Computed values

LaPt4Al3 [R-3m], +0.75% biaxial strain in the (11-20) plane by PET-OMat-S (machine-learned potential) -> volume per atom 18.1 A^3/atom
TeO2 [Fdd2] by PBEsol -> volume per atom 15.6 A^3/atom; vs experimental value: TeO2 (P41212): volume 14.66 Å³/atom (diffraction)
TaMo2N3 [R32] by r²SCAN -> volume per atom 10.3 A^3/atom
MgLuNS [P4/mmm] by PET-OMat-S+D3(BJ) (machine-learned potential) (remark: without LO-TO splitting) -> top zone-centre optical mode 419 cm-1
intermetallic TaNiGa [I4mm] by PBEsol (remark: without LO-TO splitting) -> top zone-centre optical mode 230 cm-1
TiAl2 [P6/mmm] by PBEsol+SOC -> N(E) within ~0.2 eV of EF 1.028 states/eV per atom
calcium oxide (CaO), -2% (111) biaxial strain by PBEsol -> energy relative to the unstrained structure 9.113 meV atom⁻¹, mean in-plane stress (negative in compression) -5.225 GPa
Li2HgGeS2Se2 [C2] by HSE06 -> average electron effective mass 0.20 m_e
TiNiGe [Pnma], +1.5% biaxial strain in the (001) plane by PET-OMat-S+D3(BJ) (machine-learned potential) (remark: without LO-TO splitting) -> top zone-centre optical mode 315 cm-1
CaAl2As2 [R-3m] by r²SCAN -> lowest zone-centre optic mode frequency (negative when imaginary) 92.46 cm-1, isotropic average of the lattice thermal conductivity tensor at 300 K 14.73 W/(m·K), κph(300 K) perpendicular to the c axis 15.60 W/(m·K), c-axis component of the lattice thermal conductivity tensor at 300 K 12.99 W/(m·K), Tr(κL)/3 at 300 K with zero isotopic mass variance 14.82 W/(m·K)
V4C3O [Cmmm] by PBEsol+DMFT -> maximum long-time d-shell magnetic moment in the paramagnetic phase 0.099 μ_B, largest instantaneous d-shell magnetic moment 1.758 μ_B, m*/m_band 1.244
lithium copper fluoride (LiCuF2) [R-3m] by GW (G0W0 from HSE06) -> theoretical electronic band gap 4.43 eV